{"formula": "cubic NaLuRhH6", "sg": "No. 216", "xc": "r2SCAN", "volume [Å^3/atom]": 9.1}
{"formula": "orthorhombic Rb2Pd3Te4", "sg": "No. 70", "xc": "r2SCAN", "volume [Å^3/atom]": 32.1}
{"formula": "tetragonal Pd4PtInSi", "sg": "No. 123", "xc": "r2SCAN", "volume [Å^3/atom]": 15.7}
{"formula": "cubic ScZrRhZn", "sg": "No. 216", "xc": "PBEsol", "volume [Å^3/atom]": 17.4}
{"formula": "orthorhombic WNiSi", "sg": "No. 63", "xc": "r2SCAN", "volume [Å^3/atom]": 12.1}
{"formula": "filled β-cristobalite-type CsTaN2", "xc": "r2SCAN", "volume [Å^3/atom]": 21.9}
{"formula": "BrCl", "sg": "Cmcm", "xc": "r²SCAN+rVV10", "volume [Å^3/atom]": 28.1}
{"formula": "RbK(N3)2", "sg": "P4/nbm", "xc": "r2SCAN", "volume [Å^3/atom]": 17.4}
{"formula": "triclinic RaPt2O4", "sg": "No. 2", "xc": "r2SCAN", "volume [Å^3/atom]": 15.1}
{"formula": "orthorhombic AgBiSCl2", "sg": "No. 63", "xc": "HSE06", "volume [Å^3/atom]": 24.8, "measured": "volume 24.02 Å³/atom (diffraction)"}
{"formula": "tetragonal Na3SbS4", "sg": "No. 114", "xc": "r2SCAN", "volume [Å^3/atom]": 23.3, "measured": "volume 23.39 Å³/atom (diffraction)"}
{"formula": "Li2MgSi", "sg": "P63mc", "xc": "r2SCAN", "volume [Å^3/atom]": 17.2}